First-principles data

PBE run on As2BeSn (space group No. 160), (11-20) face, 4.0 Å slab finished: surface energy γ = 0.48 J/m^2
HSE06@PBE run on Li2ZrTeO6 (space group R3), neutral Te vacancy, 40-atom cell finished: theoretical widest gap in the density of states around EF = 1.644 eV, theoretical ε(lowest unoccupied) − ε(highest occupied) = 1.566 eV, M_tot per cell = 6 μ_B, max. atomic spin moment ms = 0.494 μ_B [lab value: undoped Li2ZrTeO6 (R3): band gap = 4.06 eV]
Tersoff (force field) run on wurtzite zinc oxide (space group No. 186), (10-10) face, 11.2 Å slab finished: surface energy γ = 0.59 J/m^2
PBE+SOC run on 2H-tungsten ditelluride, nanosheet, layer number N = 1 finished: theoretical energy gap = 0.78 eV [lab value: WTe2 (1T', 6-layer polytype): band gap = 0.06 eV (quantum spin Hall monolayer on bilayer graphene/6H-SiC, scanning tunneling spectroscopy)]
PBE run on C2SiTa (space group No. 160), (11-20) face, 6.4 Å slab finished: theoretical energy gap = 0.17 eV
PBEsol run on ZnSiN2 (space group P3m1), neutral Si vacancy, 36-atom cell, from the pure elements finished: formation energy E_f = 4.09 eV
PBEsol run on ordered MgSiAs0.5P1.5 (space group No. 5) finished: mean interatomic distance between phosphorus and its 2 nearest neighbouring atoms = 2.251 angstrom, mean interatomic distance between arsenic and its 2 nearest neighbouring atoms = 2.345 angstrom
MACE-MPA-0 (machine-learned potential) run on CSTl2V (space group No. 187), (11-20) face, 5.2 Å slab finished: surface energy γ = 0.55 J/m^2
HSE06@PBE run on STeW (space group No. 186) finished: theoretical direct band gap = 2.010 eV
PBE run on platinum (space group No. 225) finished: cell volume per atom = 15.6 Å^3/atom [lab value: volume = 15.09 Å³/atom (diffraction)]
PBEsol run on BiBr4O4Sb3, nanosheet finished: maximum phonon frequency at Γ (simulation cell) = 527.1 cm⁻¹
vdW-DF run on ScInSi2O7 (space group C2), N substituting for O (site 3 of 4), 7.14% N finished: M_tot per cell = 1 μ_B, max. atomic spin moment ms = 0.754 μ_B
PBE0@PBE run on molybdenum sulfide selenide (space group No. 164) finished: theoretical widest gap in the density of states around EF = 1.816 eV, theoretical ε(lowest unoccupied) − ε(highest occupied) = 1.816 eV [lab value: MoSeS (P3m1): optical gap = 1.68 eV (film, 1 layer, photoluminescence)]
PBE run on In2GaAlAs4 (space group R3m), Pb substituting for Ga, 1 in 4 finished: theoretical ε(lowest unoccupied) − ε(highest occupied) = 0.000 eV
r2SCAN run on ordered Sn0.05Ge0.05Si0.9 (space group No. 8) (remark: doubtful) finished: electron band mass = 0.27 mₑ
PBEsol run on ordered Cd0.75Zn0.25Se (space group No. 25) finished: electron band mass = 0.06 mₑ